At the HSE06+D3(BJ) level, Zr3Se2SH3Cl3 in #8 shows a volume per atom of 16.7 Å^3/atom.

According to PBEsol, LaSc4 in #139 (under uniaxial strain of +1.2% in the [001] direction) has a volume per atom of 25.7 Å^3/atom.

At the HSE06 level, Sr2CuO4 in #139 shows a volume per atom of 13.0 Å^3/atom.

According to PBEsol, cubic BaF2 in #225 has a volume per atom of 19.3 Å^3/atom. Experiment gives it a volume of 19.86 Å³/atom (diffraction).

According to HSE06, CaGeN in #129 (under uniaxial strain of +1% in the [001] direction) has a volume per atom of 15.9 Å^3/atom.

At the PBEsol level, InAl2NP2 in Imm2 (+1.5% biaxial strain in the (001) plane) shows a volume per atom of 18.3 Å^3/atom.

At the HSE06 level, BaMgIn2Ge in #44 shows a volume per atom of 27.6 Å^3/atom.

At the PBEsol level, HfTi2SiC4 in #156 (-0.8% equibiaxial strain in (0001)) shows a volume per atom of 12.7 Å^3/atom.

According to SCAN+rVV10, LaRhAl5 in #123 has a volume per atom of 19.0 Å^3/atom.

According to rev-vdW-DF2, orthorhombic SiS2 has a volume per atom of 24.3 Å^3/atom. In experiments on it, the volume is 24.65 Å³/atom (diffraction).

According to HSE06, ordered Zr0.25Ti0.75S2 in #166 (pressurized to 3 GPa) has a volume per atom of 19.6 Å^3/atom.

According to PBEsol, ZnCdGa4O8 in C2/m has a volume per atom of 10.8 Å^3/atom.